With r2SCAN, we obtain for antiperovskite FeCo3N a theoretical band gap of 0.0 eV. Calculations on monoclinic SrNb2O5 (space group #10) with r2SCAN yield an enthalpy of formation of -3.0 eV atom⁻¹. Calculations on Ca2ZrO3 (space group I4/mmm) with r2SCAN yield a total magnetic moment per atom of 0.0 μB/atom. With r²SCAN+U, we obtain for rhombohedral NaMoO2 (space group #166) an incompressibility of 108 GPa. Calculations on Na2Cd2OTe2 (space group P63/mmc) with r2SCAN yield an enthalpy of formation of -1.0 eV atom⁻¹. Calculations on the (120) face of orthorhombic LiNiOF (space group #26) with r²SCAN+U yield a surface formation energy of 0.6 J m-2. With r2SCAN, we obtain for monoclinic ZnAuF3 (space group #14) (remark: the magnetic order is undecided) a maximum local moment m_max of 0.42 μB, a Js of 0.04 T, a magnitude of the spin polarisation P at the Fermi energy of 90 % and an energy by which FM order is favored over the best competing order of -2 meV per magnetic atom. Calculations on BaBeSiO4 (space group P63) with the RPA on formation and cohesion (on r²SCAN's orbitals) yield an ACFDT-RPA formation energy of -3.24 eV atom⁻¹ and a RPA cohesive energy of 6.00 eV atom⁻¹. Calculations on monoclinic Mo4Ir5Ge (space group #12) with r2SCAN yield a mean atomic volume of 15 A^3/atom. With r²SCAN+rVV10, we obtain for Sn2OS3 (space group P63mc) a mean atomic volume of 20 A^3/atom. With r²SCAN+rVV10, we obtain for monoclinic ScBi3As4 (space group #6) a total magnetic moment per atom of 0.0 μB/atom. Calculations on monoclinic ZrW2O7 (space group #8) with a learned potential, on a structure that the potential relaxed and DFT didn't yield a MLIP-relaxed volume (no DFT relaxation) of 13.53 A^3/atom, a ΔEf with both energy and relaxation from an ML potential instead of DFT of -2.512 eV atom⁻¹ and a machine-learned force field energy above the hull of competing phases (MLFF-optimised geometry, not optimised by DFT) of 138 meV per atom. Calculations on Li5Ni4N4 (space group P-6m2) with PBEsol+DMFT at 600 K with a fixed double counting, paramagnetic yield an energy gap from paramagnetic DMFT of 0.0 eV, a ratio of the DMFT effective mass to the band mass of 1.50, a Sommerfeld constant per formula unit calculated within DMFT of 15.1 mJ/(mol K²), a largest single-axis instantaneous local moment from dynamical mean-field theory of 1.15 μB and a maximum persistent local magnetic moment along one axis in the paramagnetic state (DMFT) of 0.20 μB. With r2SCAN, we obtain for Y3PdH5 (space group Pmmm) a G-modulus of 43 GPa and a modulus of elasticity of 112 GPa. Calculations on BeF2 (space group C2/c) with r²SCAN0 yield a mean atomic volume of 11 A^3/atom. Experimentally, BeF2 (P6222) has a volume of 12.43 Å³/atom (diffraction). Calculations on tetragonal Sr4Ca4Ti3Ge5O24 (space group #88) with HSE06 yield a theoretical Eg^dir of 4.14 eV and a theoretical Eg^SOC of 4.11 eV. With r²SCAN+rVV10, we obtain for WNi3P5 (space group P4/mmm) an enthalpy of formation of -0.1 eV atom⁻¹. With r²SCAN+rVV10, we obtain for tetragonal Li17MgFe18Se20S16 (space group #82) a mean atomic volume of 21 A^3/atom. With r2SCAN, we obtain for Mn5Si3-type Zr5Si3 (space group P63/mcm) a theoretical band gap of 0.0 eV. Experiment gives it a band gap of 0 eV (a metal, no gap). With r2SCAN, we obtain for monoclinic La5YGe4 (space group #11) (remark: the magnetic order is undecided) a total magnetic moment per atom of 0.0 μB/atom. Calculations on W2RuSi3 (space group P3) with r2SCAN yield a density of 10.99 g/cm^3, an energy above the convex hull of competing phases of 66 meV per atom, an energy of cohesion of 6.35 eV atom⁻¹ and a density of states at the Fermi level of 0.41 per eV per atom. With r2SCAN, we obtain for the (100) face of cubic V2SiO4 (space group #227) a surface formation energy of 1.8 J m-2. Calculations on orthorhombic Ba2Sr3(BO3)3Cl (space group #62) with DD-RSH-CAM with spin-orbit coupling yield a theoretical Eg^dir − Eg (DD-RSH-CAM) of 0.12 eV. With r²SCAN+rVV10, we obtain for triclinic ScZr3N5 (space group #2) a total magnetic moment per atom of 0.0 μB/atom.